Calculated properties

GGA-PBEsol run on Al2PN (P-4m2, No. 115), at 2 GPa finished: calculated band gap = 0.00 eV
HSE run on Zr2SrBaO6 (P4/mmm, No. 123) finished: calculated band gap = 4.76 eV
HSE06@PBE run on orthorhombic Sr2Si (Pnma, No. 62), +1.5% biaxial strain in the (010) plane finished: calculated band gap = 0.88 eV
PW91 run on Zn2CdTe3 (P3m1, No. 156), at 2 GPa finished: calculated band gap = 0.84 eV
LDA run on LaBa2SbO6 (R-3, No. 148), +2% biaxial strain in the (0001) plane finished: calculated band gap = 4.04 eV
HSE run on Ba2ZrTiO6 (P4mm), started as Cm finished: calculated band gap = 3.85 eV [measured: Ba2ZrTiO6 (alloy, Pm-3m): band gap = 3.3 eV (diffuse reflectance)]
optB88-vdW run on AgLiBaGeSe4 (I-4, No. 82) finished: calculated band gap = 0.67 eV
HSE run on perovskite-type NbRbO3 (Amm2, No. 38), -4.5% biaxial strain in the (001) plane, other dimensions held finished: calculated band gap = 3.40 eV
GGA-PBEsol run on Ru3LuC (Pm-3m, No. 221), -1.2% biaxial strain in the (110) plane finished: calculated band gap = 0.00 eV
HSE06@PBE run on Ge8SSe7 (Cm, No. 8) finished: calculated band gap = 1.29 eV
PBE0 run on matlockite (PbFCl) finished: calculated band gap = 5.28 eV [measured: optical gap = 4.59 eV (single crystal, transmission edge)]
HSE run on GaAlSc2O6 (R3, No. 146), +2.4% biaxial strain in the (0001) plane finished: calculated band gap = 5.99 eV